Q: What does r2SCAN+SOC give for Ca₄Mg₄Sn₃Ge [I4mm]?
A: The energy of mixing from CaMgSn and CaMgGe in the P4/nmm structure is 9.972 meV/atom.

Q: What does PBEsol give for Mg₅S₄Te [I4̄m2]?
A: The hole mass (harmonic mean over directions) is 0.609 m_e, the shear modulus (Hill average) is 15.75 GPa, the Young's modulus (Hill average) is 42.98 GPa, the elastic constant C11 is 82.42 GPa and the elastic constant C12 is 32.94 GPa.

Q: What does LDA give for AgLa [Pm3̄m]?
A: The volume is 26 Å³ per atom.
When it is measured, the volume is 26.58 Å³/atom (diffraction).

Q: What does HSE06 give for orthorhombic ruthenium diboride (biaxially strained by +1% in the (100) plane, cell otherwise fixed)?
A: The lowest optical phonon at the zone centre (negative if imaginary) is 149.2 cm⁻¹.